DFT results

1. Co2Sb (P4/nmm, no. 129), neutral interstitial O atom (O_i), 24-atom cell: DFT-PBEsol (remark: doubtful) net spin magnetic moment per cell 9.576 Bohr magnetons
2. HgNa2O2 (I4/mmm, no. 139): PBE0@PBE calculated VBM–CBM gap 3.98 eV
3. antiperovskite CMgNi3, S replacing C (S_C), 1 in 8: DFT-PBE electronic DOS in a window of about ±0.4 eV centered on the Fermi energy 0.600 states/eV per atom
4. 1T-HfS2, under -1% of biaxial strain in the (0001) plane: DFT-PBEsol calculated widest band gap in the vicinity of the Fermi level 0.688 eV, calculated highest occupied to lowest unoccupied eigenvalue gap 0.688 eV; vs lab value: unstrained HfS2 (1T octahedral layered, P-3m1): band gap = 1.96 eV
5. HfN3Ti2 (P-3m1, no. 164), (10-10)-oriented surface, 10.7 Å film: DFT-PBE work function 4.06 eV
6. bct In, (110)-oriented surface, 13.5 Å film: DFT-PBEsol surface formation energy 0.44 J/m²; vs lab value: In (I4/mmm): mean surface energy = 0.63 J/m² (generally measured just below melting point)
7. In2SeTe (Cm): PET-OMat-S+D3(BJ) (machine-learned potential) cell volume per atom 32.3 Å^3/atom
8. K2TaSbO6 (P4/mmm), N substituting for O (next to 1 Sb and 1 Ta), 16.7% N: hybrid DFT (HSE06) calculated widest band gap in the vicinity of the Fermi level 0.625 eV, net spin magnetic moment per cell 1 Bohr magnetons, maximum spin magnetic moment on a single atom 0.606 Bohr magnetons
9. Sb2SeTe2 (R3m, no. 160), neutral Te interstitial (Te_i), 35-atom cell, from the pure elements: PBE+D3(BJ) (remark: doubtful) E_form 2.06 eV
10. HgTe (F-43m, no. 216), (110)-oriented surface, 9.2 Å film: DFT (LDA) conduction band minimum below the vacuum level 4.50 eV; vs lab value: HgTe (F-43m): electron affinity = 5.5 eV
11. Sb3ScTe6 (Cm, no. 8), neutral Te vacancy defect (Vac_Te) (site 3 of 6), 30-atom cell, from the pure elements: PET-OMat-S+D3(BJ) (machine-learned potential) E_form 2.78 eV
12. alpha-Hg2MoO4, two-dimensional crystal, 2 layers: rev-vdW-DF2 cleavage energy 0.55 J/m²